{"compound": "Ga4PAsSb2", "space_group": "P3m1, trigonal", "method": "r²SCAN", "remark": "without LO-TO splitting", "highest Γ-point phonon frequency [1/cm]": 350}
{"compound": "lead zirconium ruthenium oxide Pb2ZrRuO6", "space_group": "R3m, rhombohedral", "system": "at 8 GPa", "method": "revTPSS", "remark": "doubtful: it includes the strain energy of another functional's geometry", "enthalpy relative to the Fm-3m phase [meV per atom]": -0.27}
{"compound": "copper chromium niobium oxide Cu2Cr3NbO8", "space_group": "P63mc, hexagonal", "method": "PBE+U", "largest local spin magnetic moment μ_spin [μ_B]": 2.990}
{"compound": "InGa3Se3S", "space_group": "P3m1, trigonal", "method": "PBE+D3(BJ)", "harmonic average of the effective mass of holes over crystal directions [m_0]": 0.233}
{"compound": "HfTiO4", "space_group": "Pc", "method": "SevenNet-l3i5 (machine-learned potential)", "mean atomic volume [Å³ per atom]": 11}
{"compound": "PbCdSeTe", "space_group": "R3m, rhombohedral", "method": "PET-MAD-S 1.6 (machine-learned potential)", "remark": "without LO-TO splitting", "highest Γ-point phonon frequency [1/cm]": 135}
{"compound": "RbSn2PCl6", "space_group": "P4/mmm, tetragonal", "system": "+1.2% biaxial strain in the (100) plane", "method": "MACE-MPA-0 (machine-learned potential)", "ΔE vs. the undeformed cell [meV per atom]": 1.656, "mean in-plane stress (negative in compression) [GPa]": 0.666}
{"compound": "CuGaSSe", "space_group": "Cc, monoclinic", "system": "at 8 GPa", "method": "GGA-PBEsol", "maximum first-shell S–neighbour separation r_max [Å]": 2.251, "volumetric strain [%]": -8.013}
{"compound": "barium silver sulfide BaAg2S2", "space_group": "P-3m1, trigonal", "system": "+1.5% biaxial strain in the (10-10) plane", "method": "HSE06@PBE", "calculated minimum direct band gap [eV]": 1.895}
{"compound": "Ni2SeO", "space_group": "P4/mmm, tetragonal", "system": "at 5 GPa", "method": "GGA-PBEsol", "volumetric strain [%]": -3.099}
{"compound": "SiO2", "space_group": "C2/c", "experiment": "SiO2 (α-quartz): formation enthalpy = -910.7 kJ/mol, or -3.146 eV/atom (298 K, assessed for consistency with phase equilibria)", "method": "PBEsol+D3", "remark": "doubtful: it relaxed to a cell whose proportions differ from the given one's by over 8%", "E_f [eV atom⁻¹]": -2.8}
{"compound": "Rb5Hg3 intermetallic", "space_group": "P3m1, trigonal", "system": "on the lattice of Rb5Ag3", "method": "GGA-PBE", "mean nearest-neighbour (NN) spacing [Å]": 3.686, "mean first-shell distance ⟨R⟩ for the Hg site [Å]": 3.397}
{"compound": "lithium calcium titanium hydride LiCaTiH6", "space_group": "F-43m, cubic", "method": "WC", "remark": "doubtful: it includes the strain energy of another functional's geometry", "E_f [eV atom⁻¹]": -0.2}
{"compound": "indium gallium aluminum arsenide InGa2AlAs4", "space_group": "Pm, monoclinic", "method": "GGA-PBEsol", "mean atomic volume [Å³ per atom]": 24}
{"compound": "zirconium phosphide ZrP2", "space_group": "Pnma, orthorhombic", "system": "+2% uniaxial strain along [010]", "experiment": "unstrained ZrP2 (Pnma): volume = 16.69 Å³/atom (diffraction)", "method": "MACE-MPA-0 (machine-learned potential)", "mean atomic volume [Å³ per atom]": 16}
{"compound": "copper aluminum gallium sulfide Cu2AlGaS4", "space_group": "I-4, tetragonal", "method": "LDA", "E_f [eV atom⁻¹]": -0.9}
{"compound": "calcium iron iodide Ca2FeI6", "space_group": "Fm-3m, cubic", "method": "LDA", "mass density [g/cm3]": 5.387, "mean nearest-neighbour (NN) spacing [Å]": 2.775, "unit-cell edge length a [Å]": 10.34, "mean distance d_avg of the 12 nearest atoms from the Ca site [Å]": 3.657}
{"compound": "Pd5CoSi2Ge", "space_group": "Amm2, orthorhombic", "method": "revPBE", "remark": "doubtful: it includes the strain energy of another functional's geometry", "E_f [eV atom⁻¹]": -0.5}
{"compound": "monoclinic WP2", "method": "r²SCAN", "E_f [eV atom⁻¹]": -0.4}
{"compound": "ZrGeSi2O8", "space_group": "C2, monoclinic", "system": "C2 order with 100% unlike pairs", "method": "rigid-ion Morse (force field)", "mean atomic volume [Å³ per atom]": 16}
{"compound": "Ta2Mo2S5Te3", "space_group": "Cm, monoclinic", "method": "PBE+D3(BJ)", "unit-cell edge length a [Å]": 26.36, "length of lattice vector b [Å]": 3.263, "cell parameter along the c axis [Å]": 5.802, "mass density [g/cm3]": 7.468, "mean nearest-neighbour (NN) spacing [Å]": 2.508, "β angle of the conventional unit cell [deg]": 102.2}
{"compound": "tin silicide SnSi2", "space_group": "I4/mmm, tetragonal", "method": "r²SCAN", "mean atomic volume [Å³ per atom]": 20}
{"compound": "Ag5NiSn2", "space_group": "Pmm2", "system": "+2.4% uniaxial strain along [001]", "method": "LAK", "remark": "doubtful", "ΔE vs. the undeformed cell [meV per atom]": 2.113}
{"compound": "TiPt2S2Se4", "system": "two-dimensional (2D) nanosheet, -1% uniaxial strain along a shortest lattice vector", "method": "SCAN", "remark": "doubtful", "electron affinity χ [eV]": 4.9}